First-principles data

Y2FeSi2 in C2/m by PBE → mean atomic volume 18.9 Å³ per atom
GeHf2O6 in C222, biaxial ε∥ = -1%, (100) plane by PBE → mean atomic volume 22.4 Å³ per atom
Li2CuW2O8 in P-1, -1.5% uniaxial strain along [100] by PET-OMat-S (machine-learned potential) → mean atomic volume 11.2 Å³ per atom [experiment: unstrained Li2CuW2O8 (P-1): volume 10.64 Å³/atom (diffraction)]
CdBe4S5 in R3m by PBEsol → mean atomic volume 16.0 Å³ per atom
MgZn4O8 in F-43m by PBE → mean atomic volume 11.9 Å³ per atom
Zn2SnGeO6 in C2/m, +2% uniaxial strain along [001] by PET-MAD-S 1.6 (machine-learned potential) → mean atomic volume 11.5 Å³ per atom
GeSc2SeTe3 in Imm2, pressure: 1.5 GPa by PBE → mean atomic volume 27.4 Å³ per atom
TaSi2C3 in P3m1 by SevenNet-l3i5 (machine-learned potential) → mean atomic volume 11.7 Å³ per atom
zinc silicon nitride (ZnSiN2) in R-3m by optB88-vdW → mean atomic volume 8.9 Å³ per atom
HfTaO4 in P21/c by PBEsol → mean atomic volume 12.0 Å³ per atom
SrCaPb2O6 in P4/mmm by MACE-MPA-0 (machine-learned potential) → mean atomic volume 15.5 Å³ per atom
Na3OCl in Pm-3m, +2% biaxial strain in the (001) plane by r²SCAN → mean atomic volume 18.4 Å³ per atom [experiment: unstrained Na3OCl (Pm-3m): volume 18.18 Å³/atom (diffraction)]
Nb2SSe3 in P3m1 by GFN1-xTB (tight binding) → mean atomic volume 17.2 Å³ per atom
Sn3Ge3Si4 in Imm2 by LAK → mean atomic volume 26.1 Å³ per atom
rhombohedral barium titanium oxide in R3m, biaxial ε∥ = +0.8%, (0001) plane by PET-MAD-S 1.6 (machine-learned potential) → mean atomic volume 13.2 Å³ per atom [experiment: unstrained BaTiO3 (R3m): volume 12.85 Å³/atom (diffraction)]
cubic cerium(IV) oxide, +3% [111] uniaxial strain by PBE+D3 → mean atomic volume 13.6 Å³ per atom [experiment: unstrained CeO2 (Fm-3m): volume 13.19 Å³/atom (295 K, diffraction)]